We ran DFT (PBEsol) on Co$_{2}$Ga$_{3}$ (P$\bar{4}$c2) (in the Co$_{2}$Sn$_{3}$ lattice) and found that its average nearest-neighbor distance is 2.500 Å and its average distance from the Ga site to its first coordination shell is 2.527 Å. When SbS (P$\bar{3}$m1) (in the BiS lattice) is calculated with r2SCAN+D3(BJ), the average nearest-neighbor distance is 2.772 Å and the average distance from the Sb site to its first coordination shell is 2.830 Å. When Ag$_{3}$NbSeTe$_{3}$ (Ima2) (Cm configuration, 42% heteroatomic pairs) is calculated with DFT (r2SCAN), the reciprocal of the direction-averaged inverse hole effective mass is 0.495 mₑ and the relative energy E$_{rel}$ (reference: R3m ordering) is 2.668 meV/atom. When CuSbSe (Pmn2$_{1}$) is calculated with DFT (r2SCAN), the lattice parameter along the a axis is 3.843 Å, the lattice parameter b is 5.267 Å, the c-axis length is 6.338 Å, the calculated density is 6.841 g/cm^3 and the average nearest-neighbor distance is 2.569 Å. We ran PET-MAD-S 1.6 (machine-learned potential) on Zn2Hg2SSe3 (R3m) (remark: without LO-TO splitting) and found that its highest phonon wavenumber at q = 0 (without LO–TO splitting) is 301 cm-1. We ran PBEsol+DMFT on CrCo2Ge (P4/mmm) (-0.8% biaxial strain in the (110) plane) and found that its maximum long-time d-shell magnetic moment in the paramagnetic phase is 2.908 μB and its largest instantaneous d-shell moment m$_{inst}$ is 3.292 μB. We ran TM on VTa2TiN4 (P3m1) and found that its mean density of states in a window of roughly ±0.2 eV centred on E$_{F}$ is 0.404 states/eV per atom. When Zr$_{6}$C$_{2}$N (P$\bar{3}$1m) is calculated with DFT (PBEsol) (remark: doubtful: the cell is unstable against strain in DFT), the elastic stiffness c44 is 10.16 GPa and the Poisson's ratio (Voigt–Reuss–Hill average) is 0.367. We ran SOGGA on Ti$_{5}$Mo$_{4}$Co (P4/mmm) and found that its mean atomic volume is 15 A^3/atom. We ran PET-OMat-S (machine-learned potential) on FeIr$_{4}$Si$_{2}$ (R$\bar{3}$m) and found that its B$_{0}$ is 234 GPa. We ran PET-OMat-S (machine-learned potential) on YSc$_{4}$Ir$_{5}$ (P4/mmm) ((001) plane strained biaxially by +2.4%, remaining dimensions unchanged) and found that its strain energy is 19.74 meV/atom and its mean in-plane normal stress in the tension-positive convention is 7.128 GPa. When TiSn$_{2}$O$_{6}$ (P$\bar{3}$1m) is calculated with DFT (PBEsol), the elastic stiffness c33 is 247.4 GPa, the elastic stiffness c44 is 137.6 GPa, the Poisson's ratio (Voigt–Reuss–Hill average) is 0.276, the longitudinal sound velocity v$_{l}$ (polycrystalline) is 7.429 km s⁻¹, the S-wave velocity of the polycrystalline material is 4.135 km s⁻¹ and the elastic-constant Debye temperature T$_{D}$ is 610.8 K. When hexagonal CdTe is calculated with PET-MAD-S 1.6+D3(BJ) (machine-learned potential) (remark: without LO-TO splitting), the highest phonon wavenumber at q = 0 (without LO–TO splitting) is 147 cm-1. When CdTe (F-43m) is measured, the highest zone-centre phonon is 141 cm⁻¹ (Raman scattering). We ran PBEsol0 on Cu3I2ClBr6 (C2/m) (on the lattice of Ag3I2ClBr6) and found that its computed direct gap E$_{g}$,dir is 1.404 eV. When ZnCd$_{4}$S$_{4}$Se (P1) (uniaxial strain ε = -0.5% along [010]) is calculated with hybrid DFT (HSE06), the mean atomic volume is 25 A^3/atom. When Hf$_{5}$Ga$_{2}$C$_{3}$ (R$\bar{3}$m) is calculated with MACE-MPA-0 (machine-learned potential), the heat of formation is -0.8 eV atom⁻¹. When C$_{14}$H$_{8}$N$_{2}$ (P2$_{1}$) is calculated with PET-MAD-S 1.6+D3(BJ) (machine-learned potential) (remark: without LO-TO splitting), the highest phonon wavenumber at q = 0 (without LO–TO splitting) is 3230 cm-1. We ran hybrid DFT (HSE06) on Ta$_{5}$Rh (Cmmm) (uniaxial strain ε = +1% along [100]) and found that its computed energy gap is 0.0 eV. We ran hybrid DFT (HSE06) on Nb$_{3}$Ru$_{5}$Ni$_{4}$ (Pmmm) ((100) plane strained biaxially by -3%, remaining dimensions unchanged) and found that its mean density of states in a window of roughly ±0.4 eV centred on E$_{F}$ is 0.485 states/eV per atom, its strain energy is 49.30 meV/atom and its mean in-plane normal stress in the tension-positive convention is -21.44 GPa. We ran hybrid DFT (HSE06) on ZrScC$_{4}$ (P6/mmm) and found that its elastic stiffness c33 is 330.4 GPa, its elastic stiffness c44 is 135.3 GPa, its Poisson's ratio (Voigt–Reuss–Hill average) is 0.302, its longitudinal sound velocity v$_{l}$ (polycrystalline) is 8.573 km s⁻¹, its S-wave velocity of the polycrystalline material is 4.569 km s⁻¹ and its elastic-constant Debye temperature T$_{D}$ is 741.3 K. We ran vdW-DF2 on HfFe$_{4}$Al (F$\bar{4}$3m) (noncoplanar tetrahedral spin state) and found that its mean density of states in a window of roughly ±0.2 eV centred on E$_{F}$ is 1.427 states/eV per atom, its maximum atom-resolved spin moment is 0.859 μB and its total energy with respect to the ferromagnetically initialised state is 113.8 meV per Fe atom. When Al$_{2}$IBr (C2/m) (in the Ga$_{2}$IBr lattice) is calculated with r2SCAN-L, the conduction-band effective mass is 0.59 mₑ. When Ag2BiSbO4 (C2) (on the lattice of K2BiSbO4) is calculated with RS-DDH, the computed direct gap E$_{g}$,dir is 2.600 eV. When C$_{10}$H$_{10}$F$_{6}$ClN$_{2}$P (C2/m) (+3% [100]/[010] shear strain) is calculated with HSE06+D3, the reciprocal of the direction-averaged inverse hole effective mass is 7.210 mₑ, the strain energy is 0.117 meV/atom and the σ$_{shear}$ is 0.038 GPa. When VHfS$_{4}$ (I$\bar{4}$) (spin-paired calculation) is calculated with DFT (PBEsol), the lattice parameter along the a axis is 5.315 Å, the c-axis length is 9.947 Å, the calculated density is 4.227 g/cm^3 and the average nearest-neighbor distance is 2.218 Å. When GaBiSe$_{2}$ (R$\bar{3}$m) is calculated with DFT-LDA, the G$_{H}$ is 32.37 GPa, the E$_{VRH}$ is 79.47 GPa, the elastic stiffness c11 is 92.06 GPa, the elastic stiffness c12 is 21.90 GPa, the elastic stiffness c13 is 35.35 GPa and the elastic stiffness c33 is 69.20 GPa. When chalcopyrite LiInS2 (I-42d) is calculated with DFT (PBEsol), the reciprocal of the direction-averaged inverse hole effective mass is 0.607 mₑ. We ran rev-vdW-DF2 on InSbSSe$_{2}$ (P3m1) and found that its conduction-band effective mass is 0.15 mₑ. We ran DFT (r2SCAN) on Mg3Nb2O8 (C2/m) (-2% uniaxial strain along [100]) and found that its longest Mg bond length in the first coordination shell is 2.099 Å and its mean transverse normal strain is 0.824 %. We ran SCAN on γ-MoC (P$\bar{6}$m2) (uniaxial strain ε = +1% along [1$\bar{1}$00]) and found that its mean atomic volume is 10 A^3/atom. When FePd$_{2}$PtNi$_{4}$ (Pmmm) (in the FeCo$_{2}$PtNi$_{4}$ lattice) is calculated with BLYP, the mean density of states in a window of roughly ±0.2 eV centred on E$_{F}$ is 1.097 states/eV per atom, the spin polarisation near the Fermi level is -52.52 % and the maximum atom-resolved spin moment is 2.893 μB. We ran r2SCAN-L on LaScPd$_{2}$InGa (P2/m) (remark: doubtful: it includes the strain energy of another functional's geometry) and found that its heat of formation is -0.8 eV atom⁻¹.